First-principles data

formula, symmetry, case, method, remark, result, measured
Y₂GaAl, "P4/mmm, no. 123", -, DFT-HSE06, -, formation energy -0.57 eV/atom, -
YCuInGa₄, "P4/mmm, no. 123", -, DFT-PBEsol, -, formation energy -0.33 eV/atom, -
Hf₂Ge, "I4/mcm, no. 140", -, DFT-PBEsol, without LO-TO splitting, highest zone-center phonon frequency 257 cm-1, -
MnPtH6, R-3, -, DFT-PBEsol, -, formation energy 0.08 eV/atom, -
Rb₂SCl₄IBr, "I4mm, no. 107", -, SOGGA, -, calculated smallest direct gap 1.686 eV, -
TiAuSi₂, "P4/mmm, no. 123", -, vdW-DF3-opt1, -, volume 15.0 Å³/atom, -
InAlPSb, Cm, -, PET-OMAD-S (machine-learned potential), -, bulk modulus 57 GPa, -
BaMoO4, I41/amd, -, DFT-PBEsol, without LO-TO splitting, highest zone-center phonon frequency 905 cm-1, BaMoO4 (I41/a): highest zone-centre phonon = 892 cm⁻¹ (spontaneous Raman)
Na₄OI₂, "I4/mmm, no. 139", -, DFT-PBEsol, -, volume 24.4 Å³/atom, volume = 25.03 Å³/atom (diffraction)
Ta₂Si₃C₄Ge, "I-4m2, no. 119", -, MS2, -, density of states within about 0.2 eV of the Fermi level 0.524 states/eV per atom, -
sulfur trioxide, "P2₁/c, no. 14", -, rVV10, -, lowest optical phonon at the zone centre (negative if imaginary) 47.14 cm⁻¹, -
alpha-tantalum hemicarbide, "P-3m1, no. 164", +3.6% shear strain between [11-20] and [1-100], DFT-HSE06, doubtful, mean Fermi velocity 4.674 10⁵ m/s, -